First-principles data

Compound, Space group, Case, measured, Theory, Remark, Result
potassium phosphate tribasic (K₃PO₄), "Pnma, No. 62", -, -, HSE06, -, computed E_g (direct) 5.82 eV
S₃SbSc, "Pnma, No. 62", -, -, r2SCAN+rVV10, -, crystallographic density D_x 3.80 g/cc; ΔE vs. competing phases 1 meV/atom; cohesive energy 4.51 eV atom⁻¹
TaBeGa, P63/mmc, -, -, the RPA on formation and cohesion (on r2SCAN's orbitals), -, RPA formation energy -0.20 eV atom⁻¹; cohesive energy E_coh from ACFDT-RPA 4.86 eV atom⁻¹
Ba₃O₁₂Ta₄, "Im3̄m, No. 229", -, -, r²SCAN, -, formation enthalpy -3.2 eV atom⁻¹
hexagonal yttrium oxysulphide, "P3̄m1, No. 164", -, -, r²SCAN, -, bulk modulus K 127 GPa
AsNaS₄Sr, "Ama2, No. 40", -, -, "diffusion Monte Carlo on cohesion (with LDA's fixed nodes, against r2SCAN+rVV10)", -, DMC correction to the cohesive energy -0.12 eV atom⁻¹
LaNi3Rh2, Cmmm, -, -, r²SCAN, -, modulus of rigidity (G) 68 GPa; E 179 GPa
OsReTa₂, "Fm3̄m, No. 225", -, -, r²SCAN, -, modulus of rigidity (G) 139 GPa; E 362 GPa
Cl₂Nd₂O₈Zr₃, "Pbcn, No. 60", -, -, r2SCAN+rVV10, -, formation enthalpy -3.6 eV atom⁻¹
Cd₃SeTe₂, "P3m1, No. 156", -, -, r2SCAN+rVV10, -, net magnetic moment μ 0.0 Bohr magnetons per atom
Pt₂SiY, "Pnma, No. 62", -, -, the RPA on formation and cohesion (on r2SCAN's orbitals), -, cohesive energy E_coh from ACFDT-RPA 6.16 eV atom⁻¹; RPA formation energy -1.185 eV atom⁻¹
Mg6SiO8, Fm-3m, -, -, r2SCAN+rVV10, -, net magnetic moment μ 0.0 Bohr magnetons per atom
Sb₂SnTe₃, "P3m1, No. 156", -, -, r2SCAN+rVV10, -, net magnetic moment μ 0.0 Bohr magnetons per atom
cubic antiperovskite Mg₃NSb, -, -, -, AFQMC on cohesion (against r2SCAN), -, auxiliary-field quantum Monte Carlo correction to the cohesive energy 0.03 eV atom⁻¹
ilmenite sodium antimonate, "R3̄, No. 148", -, band gap 3.6 eV (ilmenite), HSE06, -, computed E_g (direct) 4.86 eV
cuprous chromite (CuCrO₂), "R3̄m, No. 166", -, "formation enthalpy -670.8 kJ/mol (delafossite 3R, powder, 298 K, third-law analysis of literature emf data with measured heat capacity)", r2SCAN+U+rVV10, -, formation enthalpy -1.8 eV atom⁻¹
BCaFe, "P4/nmm, No. 129", -, -, r2SCAN+rVV10, the magnetic order is undecided, net magnetic moment μ 0.3 Bohr magnetons per atom
TiRh, P4/mmm, temperature: 1600, -, "PET-OMat, by heating in classical dynamics", -, "first structural phase transition temperature (change in average-structure symmetry, MD with a universal MLIP) 250 K"
Ga₂SeTe₂, "Imm2, No. 44", -, "Ga2SeTe2 (defect zincblende, vacancies without long-range order, F-43m): band gap 1.27 eV (optical transmission and reflectance)", HSE06, -, computed E_g (direct) 1.98 eV
L10 manganese aluminum (101) surface, -, -, -, r²SCAN, -, WF 4.7 eV
Nb₂O₆Ta, "P4₂/mnm, No. 136", -, -, "PBEsol+DMFT at 600 K, paramagnetic", -, DMFT quasiparticle mass enhancement m*/m_b 1.28; Sommerfeld coefficient γ per formula unit from DMFT 8.9 mJ/(mol K²); highest DMFT-calculated instantaneous local moment along the quantization axis 1.44 μ_B; maximum single-axis long-lived local moment of the paramagnetic phase from DMFT 0.21 μ_B; energy gap from paramagnetic DMFT 0.0 eV
rock-salt barium sulfide (100) surface, -, -, -, r²SCAN, -, surface formation energy 0.4 J m⁻²
Fe₅Mn, "P4/mmm, No. 123", "double counting: fixed, bands: pbesol, kelvin: 600", -, "PBEsol+DMFT at 600 K with a fixed double counting, paramagnetic", -, energy gap from paramagnetic DMFT 0.0 eV; maximum single-axis long-lived local moment of the paramagnetic phase from DMFT 2.94 μ_B; highest DMFT-calculated instantaneous local moment along the quantization axis 3.29 μ_B
MoN₃Y, "C2/c, No. 15", -, -, r²SCAN, -, modulus of rigidity (G) 43 GPa; E 105 GPa